hunchunite (Au2Pb) (biaxial ε∥ = +3.6%, (110) plane) was studied in WC, where its volume equals 22.0 Å³ per atom. Experimentally, unstrained Au2Pb (Fd-3m) has a volume of 20.75 Å³/atom (diffraction).

rhombohedral Mn3Fe8Co (space group R32, No. 155) was studied in MEAM (force field), where its volume equals 11.9 Å³ per atom.

Au3In2Sb (space group C2/m) was studied in DFT-PBE, where its volume equals 22.7 Å³ per atom.

monoclinic HfO2 (under 2.5 GPa pressure) was studied in DFT-PBEsol, where its volume equals 11.3 Å³ per atom. Experiment gives HfO2 (P21/c) at ambient pressure a volume of 11.53 Å³/atom (diffraction).

Within PET-OMat-S (machine-learned potential), tetragonal Sr2GaPN4 (space group P4mm, No. 99) is found to have a volume of 13.6 Å³ per atom.

Within r2SCAN+D3(BJ), diamond (C) (biaxial ε∥ = -0.5%, (111) plane) is found to have a volume of 5.6 Å³ per atom. When unstrained C (Fd-3m) is measured, the volume is 5.67 Å³/atom (293 K, diffraction).

Within MACE-MPA-0 (machine-learned potential), tetragonal GeZr4O10 (space group I4/mmm, No. 139) is found to have a volume of 11.1 Å³ per atom.

Within PET-OMat-S (machine-learned potential), orthorhombic CoNiGe2 (space group Pmc21, No. 26) (biaxial ε∥ = -1.5%, (100) plane) is found to have a volume of 13.4 Å³ per atom.